HgOsCl$_6$ (space group C2/c, #15) / r2SCAN+rVV10 / magnetic moment per atom 0.00 μB/atom
Ru$_3$Ir (space group P6$_3$/mmc, #194) / DFT-r2SCAN / ratio of absorption cross-section to particle volume for a small sphere suspended in water at wavelengths of 400 to 700 nm 5.5 μm²/μm³ / ratio of absorption cross-section to particle volume for a small sphere suspended in water at wavelengths of 700 to 1350 nm 3.1 μm²/μm³
LaCoSi$_2$ (space group R$\bar{3}$m, #166) / DFT-r2SCAN / volume 17.9 Å^3/atom
Nb$_6$FeRu$_5$ (space group C2/m, #12) / DFT-r2SCAN / number of electrons in occupied 4d states per Nb atom 4.1 / band center ε_4d − E$_F$ of occupied Nb states -3.19 eV / number of electrons in occupied 3d states per Fe atom 6.8 / band center ε_3d − E$_F$ of occupied Fe states -2.57 eV / number of electrons in occupied 4d states per Ru atom 7.2 / band center ε_4d − E$_F$ of occupied Ru states -3.40 eV
Ca$_6$CuAg$_5$ (space group Cmmm, #65) / DFT-r2SCAN (remark: metallic, and in good metals electrons carry most of the heat) / Pugh's ductility index (B/G) 2.51 / compressional wave velocity 3.60 km/s / shear wave velocity 1.84 km/s / mean acoustic wave velocity 2.06 km/s / Debye temperature 211 K / κ$_{min}$ 0.48 W/(m·K)
MgZrIn$_2$ (space group P4/mmm, #123) / DFT-r2SCAN / Mg–In nearest-neighbor distance 3.10 angstrom / Zr–In nearest-neighbor distance 3.10 angstrom
Na2Pd3S4 (space group Fddd) / DFT-r2SCAN / formation energy relative to the convex hull 69 meV per atom / cohesive energy per atom 3.62 eV per atom / calculated density 4.40 g/cm3
Li$_2$SiSeS$_2$ (space group Cmc2$_1$, #36) / DFT-r2SCAN / formation energy relative to the convex hull 1 meV per atom / cohesive energy per atom 3.85 eV per atom / calculated density 2.47 g/cm3
Sr4Pt3Zn (space group Pmm2) / DFT-r2SCAN / ratio of absorption cross-section to particle volume for a small sphere suspended in water at wavelengths of 400 to 700 nm 19 μm²/μm³ / ratio of absorption cross-section to particle volume for a small sphere suspended in water at wavelengths of 700 to 1350 nm 9.0 μm²/μm³
Rb2CuCo3F12 (space group P-1) / r2SCAN+U / average net Bader charge per Rb atom 0.94 e / average net Bader charge per Cu atom 1.46 e / average net Bader charge per Co atom 1.85 e / average net Bader charge per F atom -0.74 e
MnSnSb (space group Fmmm, #69) / DFT-r2SCAN / Mn-site V$_{zz}$ -0.73 ×10²¹ V/m² / electric field gradient asymmetry η at the manganese nucleus 0.02 / magnitude of the Mn quadrupole coupling constant 5.79 MHz / maximum manganese nuclear quadrupole resonance (NQR) frequency 1.74 MHz / Sn-site V$_{zz}$ -14.1 ×10²¹ V/m² / electric field gradient asymmetry η at the tin nucleus 0.10
Ni7Al3 (space group C2/m) / DFT-r2SCAN / theoretical band-gap energy 0.00 eV
SmPdPb (space group P$\bar{6}$2m, #189) / DFT-r2SCAN / number of electrons in occupied 6p states per Pb atom 2.8 / band center ε_6p − E$_F$ of occupied Pb states -2.59 eV
Tl2RhW3O12 (space group C2/m) / DFT-r2SCAN / formation energy from the elements -1.83 eV per atom
YRuPdSi$_2$ (space group I$\bar{4}$m2, #119) / DFT-r2SCAN / number of electrons in occupied 4d states per Y atom 2.1 / band center ε_4d − E$_F$ of occupied Y states -2.85 eV / number of electrons in occupied 4d states per Ru atom 7.5 / band center ε_4d − E$_F$ of occupied Ru states -2.73 eV / number of electrons in occupied 4d states per Pd atom 9.2 / band center ε_4d − E$_F$ of occupied Pd states -4.58 eV
Mg14SiBi (space group P-6m2) / DFT-r2SCAN / absorptive part of the interband relative permittivity at 3 eV 6.1 / absorptive part of the interband relative permittivity at 5 eV 1.2
Ba$_2$NiCu$_3$Si$_2$ (space group P3m1, #156) / DFT-r2SCAN / orbital-resolved DOS at E$_F$ for Ba 5d (eV⁻¹ per Ba atom) 0.56 / orbital-resolved DOS at E$_F$ for Ni 3d (eV⁻¹ per Ni atom) 0.65 / orbital-resolved DOS at E$_F$ for Cu 3d (eV⁻¹ per Cu atom) 0.077 / orbital-resolved DOS at E$_F$ for Si 3p (eV⁻¹ per Si atom) 0.32
LaGaAl (space group P-6m2) / DFT-r2SCAN / g(E$_F$) 0.50 per eV per atom
Hf$_3$FeN (space group Cmcm, #63) / r2SCAN + SOC / m$_{orb}$(Fe) for M ∥ c 0.039 Bohr magnetons / m$_{orb}$(Fe) for M ∥ a 0.052 Bohr magnetons
Ba$_5$LaIn$_6$ (space group Immm, #71) / DFT-r2SCAN / elastic stiffness constant C$_{11}$ 55.1 GPa / elastic stiffness constant C$_{12}$ 19.4 GPa / elastic stiffness constant C$_{13}$ 9.6 GPa / elastic stiffness constant C$_{22}$ 46.8 GPa / elastic stiffness constant C$_{23}$ 21.3 GPa / elastic stiffness constant C$_{33}$ 55.7 GPa
AgNi(CO3)2 (space group C2/c) / r2SCAN+U / band gap pressure coefficient 5.4 meV/GPa / theoretical dE_g/d ln V -0.54 eV / theoretical direct band gap deformation potential ∂E$_g$,dir/∂ln V -0.52 eV / volume scaling exponent of the magnetic moment 0.07 / bulk modulus B 99.6 GPa
AgPSe$_3$ (space group C2/m, #12) / r2SCAN+rVV10 / hole effective mass at 11° from the normal to the bc plane 0.62 m_e / hole eff. mass (11° from c) 0.80 m_e / m*$_h$,b 1.2 m_e
BaAg$_2$As$_2$ (space group P4/mmm, #123) / DFT-r2SCAN / volume 23.8 Å^3/atom [lab value: BaAg2As2 (I4/mmm): volume = 23.02 Å³/atom (295 K, diffraction)]
LaAgSn (space group P6$_3$/mmc, #194) / DFT-r2SCAN / Ag–Sn nearest-neighbor distance 2.76 angstrom / La–Ag nearest-neighbor distance 3.45 angstrom